First-principles data

cubic Li3Bi by GGA-PBE → computed Eg (direct) 0.934 eV
zinc-blende Si0.5Ge0.5 in F-43m, -0.8% (110) biaxial strain by Tersoff (force field) → minimum optical phonon frequency ω_min at the Γ point (imaginary modes negative) 449.2 1/cm
MoSiC2 in P3m1 by r²SCAN → mean atomic volume 12 Å3/atom
orthorhombic ordered PtGe0.25Si0.75 in Pmc2_1 by SevenNet-0 (machine-learned potential) (remark: without LO-TO splitting) → highest optical phonon frequency at Γ 369 1/cm
hexagonal LaCeBr6 in P-6, under uniaxial strain of +3% in the [0001] direction by PBE+D3 → net magnetization 0.1 μB/atom
cuprite (Cu2O) by RPBE (remark: without LO-TO splitting) → highest optical phonon frequency at Γ 584 1/cm; vs measured: highest zone-centre phonon = 79 meV (Γ4- (Γ15-) mode)
SnGeSi6O16 in C2, -1% biaxial strain in the (010) plane by rigid-ion Morse (force field) → mean atomic volume 15 Å3/atom
orthorhombic Ba3B2N4 in P2_12_12_1, +2.4% (001) biaxial strain by PET-MAD-S 1.6+D3(BJ) (machine-learned potential) → mean atomic volume 20 Å3/atom; vs measured: unstrained Ba3B2N4 (P212121): volume = 19.25 Å³/atom (diffraction)
GeSiO4 in Pmma by SevenNet-l3i5 (machine-learned potential) → E_form -2.1 eV per atom
InGaP2 in Pmn21, -2.25% biaxial strain in the (001) plane by HSE06@PBE → computed Eg (direct) 1.626 eV; vs measured: unstrained InGaP2 (alloy, F-43m): band gap = 1.9 eV (295 K)
Pb2CuO3 in Immm by MACE-MPA-0 (machine-learned potential) → E_form -0.9 eV per atom
hexagonal Ba2AgAuBi2 in P-6m2 by PET-OMat-S (machine-learned potential) → E_form -0.7 eV per atom